Simulation summary

Formula; Symmetry; System; Functional; Remark; Result; observed
Ba2LaRuO6; R-3; uniaxially strained by +2% along [0001], zero transverse strain; B1WC; not the ground state; maximum atom-resolved spin moment 2.109 Bohr magnetons; unstrained Ba2LaRuO6 (P-1): ordered moment = 1.96 μB (powder, for Ru, neutron diffraction)
RuCoPbO6; P312; pressurized to 4 GPa; HSEsol; -; maximum atom-resolved spin moment 1.732 Bohr magnetons; -
manganese disulfide; P-3m1; -; r²SCAN+rVV10; -; maximum atom-resolved spin moment 3.111 Bohr magnetons; MnS2 (pyrite, Pa-3): ordered moment = 5 μB (for Mn)
SrMoF6; P312; -0.8% (11-20) biaxial strain; mBJ; -; maximum atom-resolved spin moment 1.726 Bohr magnetons; -
K2FeGeTe4; I-42m; -0.5% uniaxial deformation along [001]; r2SCAN; -; "maximum atom-resolved spin moment 3.508 Bohr magnetons; strain energy per atom 0.145 meV/atom; σ (uniaxial, tension positive) -0.285 GPa"; -
Hg3Mn3Se4Te2; P3m1; -; HISS; not the ground state; maximum atom-resolved spin moment 4.630 Bohr magnetons; -
InFeF6; P-1; -1.5% uniaxial deformation along [11-20]; PBEsol0; -; maximum atom-resolved spin moment 4.266 Bohr magnetons; -
Ti2Cd; P63/mmc; -; r2SCAN; doubtful; maximum atom-resolved spin moment 1.240 Bohr magnetons; -